SiO2 (C2)
functional: GW (G0W0@HSE06)
theoretical minimum direct energy gap: 9.209 eV
observed: SiO2 (P42/mnm): optical gap 8.75 eV (single crystal, 290 K, optical absorption threshold)

HfSnS<sub>4</sub> (P3m1, No. 156), +0.75% biaxial strain in the (0001) plane
functional: GW (G0W0@HSE06)
theoretical minimum direct energy gap: 2.991 eV

CsRbCaCl<sub>4</sub> (I4mm, No. 107)
functional: HSE06
theoretical minimum direct energy gap: 6.424 eV

Sr2AlNbO6 (Fm-3m), +1% biaxial strain in the (110) plane, other dimensions held
functional: HSE06
theoretical minimum direct energy gap: 4.434 eV

Cd2ZnTe3 (P3m1), +0.5% biaxial strain in the (0001) plane
functional: r2SCAN
theoretical minimum direct energy gap: 1.163 eV

PbSnSSe (R3m, No. 160), +2.4% biaxial strain in the (0001) plane, other dimensions held
functional: HSE06
remark: doubtful: the cells may differ in a second way, such as a distortion that only some of them made, so their differences needn't come from the stated change
theoretical minimum direct energy gap: 0.656 eV

TiPtSi (F-43m)
functional: PBEsol
theoretical minimum direct energy gap: 1.744 eV

BeHgCdTe<sub>3</sub> (Imm2, No. 44), on the lattice of BeHgZnTe3
functional: LDA
theoretical minimum direct energy gap: 0.688 eV

InGaZnO<sub>4</sub> (R3m, No. 160), -1.5% uniaxial strain along [1-100]
functional: DD-r²SCANH+SOC
theoretical minimum direct energy gap: 4.002 eV
observed: unstrained InGaZnO4 (R-3m): band gap 3.27 eV (powder, optical gap)

NbIrGe (F-43m, No. 216), on the lattice of NbIrSn
functional: r²SCANh
theoretical minimum direct energy gap: 2.036 eV

CaIn2S4 (Cccm)
functional: DD-RSH-CAM
theoretical minimum direct energy gap: 3.651 eV
observed: CaIn2S4 (Fd-3m): optical gap 2.03 eV (powder, direct, hydrothermal microspheres, UV-Vis DRS Tauc plot)

CSi<sub>9</sub> (I-4, No. 82)
functional: B1WC
theoretical minimum direct energy gap: 1.855 eV